PET-OMAD-S (machine-learned potential) gives cubic zinc monosulfide a formation energy of -0.83 eV/atom. Experiment gives it a formation enthalpy of -206 kJ/mol (298 K, thermochemical tables).
GGA-PBEsol predicts that Ag2FeCuBi2O8 (P-4) has a V/N of 14.5 Å^3/atom.
PET-MAD-S 1.6 (machine-learned potential) gives Zr3Ir2PdGaAl2 (Amm2) an incompressibility of 149 GPa.
vdW-DF3-opt2 predicts that sodium trifluorozincate (NaZnF3) (R3c, No. 161) has an electron effective mass of 0.48 m0.